DFT results

crystal; space group; functional; remark; formation energy from the elements [eV atom⁻¹]; experimental value
WAl3Sc3O12; No. 146; DFT (LDA); doubtful: it includes the strain energy of another functional's geometry; -3.45; -
LaRhZn; P-62m; DFT (r2SCAN); -; -0.69; -
K2CuAuBr6; I4/mmm; PET-MAD-S 1.6 (machine-learned potential); -; -1.11; -
Sn8La2SrBa5; No. 139; r²SCAN+SOC; doubtful: it includes the strain energy of another functional's geometry; -0.72; -
TaZrRuN2; No. 160; PET-OMat-S (machine-learned potential); -; -0.81; -
TiO2; No. 194; DFT (PBEsol); -; -2.99; TiO2 (phase not stated): formation enthalpy = -944.7 kJ/mol (298 K)
Cr4Mo; R-3m; DFT (r2SCAN); doubtful: the reference from which the result counts may be unsound; 0.27; -
Sn2Cd2Sr3; No. 71; DFT (PBEsol); -; -0.53; -
ZrSnPt3Se10; P3m1; r²SCAN+D3(BJ); -; -0.67; -
C2H14F4O5SZr; No. 2; HSE06+D3(BJ); doubtful: it includes the strain energy of another functional's geometry; -1.35; -
Hf4CO; No. 74; DFT (PBEsol); -; -1.18; -
Ir3PtZr2Si4; No. 115; PET-OMat-S (machine-learned potential); -; -0.92; -
HgBeGe2As4; No. 1; SOGGA11; doubtful: it includes the strain energy of another functional's geometry; -0.01; -
InAlGa2Mn2; No. 8; hybrid DFT (HSE06); doubtful: it includes the strain energy of another functional's geometry; 0.16; -
SnAg3; No. 194; DFT (PBEsol); -; -0.04; SnAg3 (Pmmn): formation enthalpy = -18.8 kJ/mol, or -0.0486 eV per atom (extrapolated from measurements at 327 to 427 K, at 298 K, by electromotive force measurements)
In5AsSb4; No. 160; r²SCAN+rVV10; doubtful: it includes the strain energy of another functional's geometry; -0.22; -